Calculated properties

## W2Tl2BaO8 (R-3m, rhombohedral)
SevenNet-0 (machine-learned potential) results
stiffness matrix element C11: 29.31 GPa
stiffness matrix element C12: 27.52 GPa
stiffness matrix element C13: 17.71 GPa
stiffness matrix element C33: 55.44 GPa
stiffness matrix element C44: 3.53 GPa
Γ-point frequency of the computational cell's topmost phonon branch: 875.8 cm-1

## InZn2Au2 (I4/mmm, tetragonal)
PET-OMat-S (machine-learned potential) results
stiffness matrix element C11: 62.48 GPa
stiffness matrix element C12: 67.08 GPa
stiffness matrix element C13: 61.71 GPa
stiffness matrix element C33: 151.0 GPa
stiffness matrix element C44: 6.21 GPa

## NiCo5Mn4 (P4/mmm, tetragonal)
MEAM (force field) results
stiffness matrix element C11: 159.3 GPa
stiffness matrix element C12: 199.6 GPa
stiffness matrix element C13: 169.8 GPa
stiffness matrix element C33: 200.9 GPa
stiffness matrix element C44: 93.63 GPa

## ordered Rb0.5Li0.5Cl (P4/nmm, tetragonal)
PBEsol results
remark: doubtful: the cell is unstable against strain in DFT
stiffness matrix element C11: 26.82 GPa
stiffness matrix element C12: 34.28 GPa
stiffness matrix element C13: 5.86 GPa
stiffness matrix element C33: 39.40 GPa
stiffness matrix element C44: 6.27 GPa

## PbCs2Cl6 (P-3m1, trigonal)
SevenNet-l3i5 (machine-learned potential) results
remark: doubtful: it relaxed to a cell whose proportions differ from the given one's by over 8%
stiffness matrix element C11: 17.65 GPa
stiffness matrix element C12: 8.03 GPa
stiffness matrix element C13: 4.93 GPa
stiffness matrix element C33: 5.53 GPa
stiffness matrix element C44: -0.08 GPa

## AlNi3La2Ge4 (P-4m2, tetragonal)
MACE-MPA-0 (machine-learned potential) results
stiffness matrix element C11: 155.1 GPa
stiffness matrix element C12: 48.35 GPa
stiffness matrix element C13: 77.55 GPa
stiffness matrix element C33: 167.8 GPa
stiffness matrix element C44: -15.09 GPa

## Cs2CaI4 (I4/mmm)
SevenNet-0 (machine-learned potential) results
stiffness matrix element C11: 21.19 GPa
stiffness matrix element C12: 3.26 GPa
stiffness matrix element C13: 4.55 GPa
stiffness matrix element C33: 15.63 GPa
stiffness matrix element C44: 0.15 GPa

## rhombohedral ZrPbO3 (R3c, rhombohedral)
HSE06 results
remark: doubtful: two programs disagree under PBEsol
stiffness matrix element C11: 190.3 GPa
stiffness matrix element C12: 51.65 GPa
stiffness matrix element C33: 129.1 GPa
ν_VRH: 0.182
aggregate compressional wave velocity V_P: 4.446 km/s

## BiNbO4 (I41/a)
PBEsol results
remark: doubtful: the cell is unstable against strain in DFT
stiffness matrix element C11: 196.6 GPa
stiffness matrix element C12: 136.1 GPa
stiffness matrix element C13: 72.71 GPa
stiffness matrix element C33: 163.4 GPa
stiffness matrix element C44: 25.76 GPa

## BiGaSn6 (P4/mmm, tetragonal)
MACE-MPA-0 (machine-learned potential) results
stiffness matrix element C11: 48.18 GPa
stiffness matrix element C12: 49.24 GPa
stiffness matrix element C13: 47.02 GPa
stiffness matrix element C33: 52.99 GPa
stiffness matrix element C44: 12.85 GPa
Γ-point frequency of the computational cell's topmost phonon branch: 95.33 cm-1

## GaNiZr4 (P4/mcc, tetragonal)
PET-OMat-S (machine-learned potential) results
stiffness matrix element C11: 141.4 GPa
stiffness matrix element C12: 83.35 GPa
stiffness matrix element C13: 78.95 GPa
stiffness matrix element C33: 134.7 GPa
stiffness matrix element C44: 37.54 GPa

## Zn2PtZr (F-43m, cubic)
SevenNet-l3i5 (machine-learned potential) results
stiffness matrix element C11: 105.5 GPa
stiffness matrix element C12: 113.4 GPa
stiffness matrix element C44: -74.53 GPa

## rhombohedral perovskite AlLaO3
PBEsol results
remark: doubtful: the cell is unstable against strain in DFT
stiffness matrix element C11: 273.8 GPa
stiffness matrix element C12: 210.9 GPa
stiffness matrix element C13: 97.10 GPa
stiffness matrix element C33: 407.6 GPa
stiffness matrix element C44: 90.96 GPa
experimental value: C11 337 GPa (Brillouin scattering and ultrasound), C12 151 GPa (Brillouin scattering and ultrasound), C13 93 GPa (Brillouin scattering and ultrasound), C33 411 GPa (Brillouin scattering and ultrasound), C44 121 GPa (Brillouin scattering and ultrasound)

## LaB2C6 (P6/mmm, hexagonal)
MACE-MPA-0 (machine-learned potential) results
stiffness matrix element C11: 391.4 GPa
stiffness matrix element C12: 104.6 GPa
stiffness matrix element C13: 34.39 GPa
stiffness matrix element C33: 158.1 GPa
stiffness matrix element C44: -3.90 GPa
Γ-point frequency of the computational cell's topmost phonon branch: 990.0 cm-1

## GaIr4Sc5 (P4/mmm, tetragonal)
PBEsol results
remark: doubtful: the cell is unstable against strain in DFT
stiffness matrix element C11: 110.2 GPa
stiffness matrix element C12: 223.8 GPa
stiffness matrix element C13: 113.9 GPa
stiffness matrix element C33: 207.3 GPa
stiffness matrix element C44: 86.08 GPa

## Co3Si (I4/mmm)
SevenNet-0 (machine-learned potential) results
stiffness matrix element C11: 362.6 GPa
stiffness matrix element C12: 62.78 GPa
stiffness matrix element C13: 214.9 GPa
stiffness matrix element C33: 211.8 GPa
stiffness matrix element C44: 144.5 GPa

## GaY6As2 (P-62m, hexagonal)
PBEsol results
remark: doubtful: the cell is unstable against strain in DFT
stiffness matrix element C11: 59.40 GPa
stiffness matrix element C12: 109.8 GPa
stiffness matrix element C13: 40.88 GPa
stiffness matrix element C33: 90.97 GPa
stiffness matrix element C44: 41.70 GPa

## Sc2V2GeSi (P4mm)
PET-OMat-S (machine-learned potential) results
remark: doubtful: the cell is unstable against strain in DFT
stiffness matrix element C11: 122.2 GPa
stiffness matrix element C12: 129.8 GPa
stiffness matrix element C13: 70.48 GPa
stiffness matrix element C33: 214.4 GPa
stiffness matrix element C44: 65.67 GPa

## BiSn4In10 (I4/m, tetragonal)
PET-MAD-S 1.6 (machine-learned potential) results
stiffness matrix element C11: 38.40 GPa
stiffness matrix element C12: 34.98 GPa
stiffness matrix element C13: 41.18 GPa
stiffness matrix element C33: 55.37 GPa
stiffness matrix element C44: -6.44 GPa

## NbScGe (P4/nmm, tetragonal)
PBEsol results
remark: doubtful: the cell is unstable against strain in DFT
stiffness matrix element C11: 109.2 GPa
stiffness matrix element C12: 171.6 GPa
stiffness matrix element C13: 74.19 GPa
stiffness matrix element C33: 244.8 GPa
stiffness matrix element C44: 65.39 GPa

## Pt5Mg2As2 (P4/mmm, tetragonal)
PET-OMat-S (machine-learned potential) results
remark: doubtful: the cell is unstable against strain in DFT
stiffness matrix element C11: 184.5 GPa
stiffness matrix element C12: 79.85 GPa
stiffness matrix element C13: 134.3 GPa
stiffness matrix element C33: 180.9 GPa
stiffness matrix element C44: 10.86 GPa

## Cu3AuPd2 (P4/mmm, tetragonal)
EAM (force field) results
stiffness matrix element C11: 121.8 GPa
stiffness matrix element C12: 145.0 GPa
stiffness matrix element C13: 130.2 GPa
stiffness matrix element C33: 164.9 GPa
stiffness matrix element C44: 69.07 GPa

## W5V4 (I4/mmm, tetragonal)
SevenNet-l3i5 (machine-learned potential) results
stiffness matrix element C11: 317.2 GPa
stiffness matrix element C12: 241.2 GPa
stiffness matrix element C13: 231.8 GPa
stiffness matrix element C33: 320.1 GPa
stiffness matrix element C44: 44.31 GPa

## InIr2W (P4/mmm, tetragonal)
SevenNet-0 (machine-learned potential) results
stiffness matrix element C11: 269.3 GPa
stiffness matrix element C12: 196.5 GPa
stiffness matrix element C13: 134.3 GPa
stiffness matrix element C33: 190.9 GPa
stiffness matrix element C44: -18.26 GPa

## GaZnMn2 (Fm-3m, cubic)
PET-OMat-S (machine-learned potential) results
stiffness matrix element C11: 117.1 GPa
stiffness matrix element C12: 130.0 GPa
stiffness matrix element C44: 93.76 GPa

## Ni2AuCu (I-4m2)
r²SCAN results
remark: doubtful
stiffness matrix element C11: -127.7 GPa
stiffness matrix element C12: 509.8 GPa
stiffness matrix element C13: 159.2 GPa
stiffness matrix element C33: 235.6 GPa
stiffness matrix element C44: 68.65 GPa

## ordered Cs1.5K1.5As (R-3m, rhombohedral)
SevenNet-l3i5 (machine-learned potential) results
stiffness matrix element C11: 22.87 GPa
stiffness matrix element C12: 23.83 GPa
stiffness matrix element C13: 14.66 GPa
stiffness matrix element C33: 43.70 GPa
stiffness matrix element C44: 7.47 GPa
Γ-point frequency of the computational cell's topmost phonon branch: 213.6 cm-1

## WS3 (P4/nmm, tetragonal)
PBEsol results
stiffness matrix element C11: 99.55 GPa
stiffness matrix element C12: 53.12 GPa
stiffness matrix element C13: 6.88 GPa
stiffness matrix element C33: 10.38 GPa
stiffness matrix element C44: -0.60 GPa

## GaIrCaBa (R3m, rhombohedral)
PET-OMat-S (machine-learned potential) results
stiffness matrix element C11: 62.87 GPa
stiffness matrix element C12: 36.99 GPa
stiffness matrix element C13: 17.66 GPa
stiffness matrix element C33: 54.30 GPa
stiffness matrix element C44: -1.44 GPa

## GaZn2Ag (P4/mmm, tetragonal)
MACE-MPA-0 (machine-learned potential) results
stiffness matrix element C11: 69.15 GPa
stiffness matrix element C12: 75.63 GPa
stiffness matrix element C13: 57.61 GPa
stiffness matrix element C33: 133.0 GPa
stiffness matrix element C44: 33.18 GPa

## NiAg7Al8 (Pm-3m)
PET-OMat-S (machine-learned potential) results
remark: doubtful: the cell is unstable against strain in DFT
stiffness matrix element C11: 86.41 GPa
stiffness matrix element C12: 97.32 GPa
stiffness matrix element C44: 27.79 GPa

## Ga3ZnY (I4mm, tetragonal)
PET-OMAD-S (machine-learned potential) results
stiffness matrix element C11: 82.15 GPa
stiffness matrix element C12: 86.38 GPa
stiffness matrix element C13: 52.51 GPa
stiffness matrix element C33: 129.9 GPa
stiffness matrix element C44: -9.36 GPa